Computed values

According to r2SCAN+rVV10, ZnNa3Sb3 [C2/m, #12] has a bulk modulus of 30 GPa. According to r2SCAN, Sn7Ti3O20 [Cmmm, #65] has a bulk modulus of 213 GPa. At the r2SCAN+rVV10 level, CaAs2P [P-1, #2] shows a bulk modulus of 49 GPa. At the PBEsol level, RhCaO3 [Cmcm, #63] shows a bulk modulus of 171 GPa. At the r2SCAN level, NiCo4Zr5 [P4/mmm, #123] shows a bulk modulus of 135 GPa. At the r2SCAN+U+rVV10 level, ZnMnCl4 [R-3m] shows a bulk modulus of 26 GPa. According to r2SCAN, Tm7Ta8VC16 [P-1] has a bulk modulus of 230 GPa. According to r2SCAN, Al2La5 [Ibam, #72] has a bulk modulus of 39 GPa. According to r2SCAN, ZnCuMg [Imma, #74] has a bulk modulus of 92 GPa. Experimentally, ZnCuMg (phase not stated) has a bulk modulus of 58 GPa. At the r2SCAN+rVV10 level, KGd(CO3)2 [C2/c] shows a bulk modulus of 60 GPa. At the r2SCAN+rVV10 level, YNi2Ga [Pnma] shows a bulk modulus of 119 GPa. According to r2SCAN, RuYSi [Pnma, #62] has a bulk modulus of 138 GPa. According to r2SCAN+rVV10, half-Heusler SnNiHf [F-43m, #216] has a bulk modulus of 143 GPa. At the r2SCAN+rVV10 level, InSiSe3 [P-31m, #162] shows a bulk modulus of 33 GPa. According to r2SCAN+U, CrLi3O4 [Pmn21, #31] has a bulk modulus of 70 GPa. At the r2SCAN level, In3Pd2Ba [P6/mmm, #191] shows a bulk modulus of 70 GPa. At the r2SCAN level, GaBe2Hf2 [P4/mbm, #127] shows a bulk modulus of 132 GPa. According to r2SCAN, CuGdSi2 [Cmcm, #63] has a bulk modulus of 111 GPa. According to r2SCAN, cadmoindite (In2CdS4) has a bulk modulus of 73 GPa. Experiment gives it a bulk modulus of 78 GPa (powder, high-pressure X-ray diffraction). According to r2SCAN, AgMgSr [Pnma, #62] has a bulk modulus of 35 GPa. According to r2SCAN, SnSb2Te3 [P3m1, #156] has a bulk modulus of 27 GPa. According to r2SCAN, Sr2Cu9Al [Cmmm] has a bulk modulus of 90 GPa. At the r2SCAN+rVV10 level, MgCaS2 [R-3m, #166] shows a bulk modulus of 71 GPa. At the r2SCAN level, Mn3Co2 [R-3m] shows a bulk modulus of 123 GPa.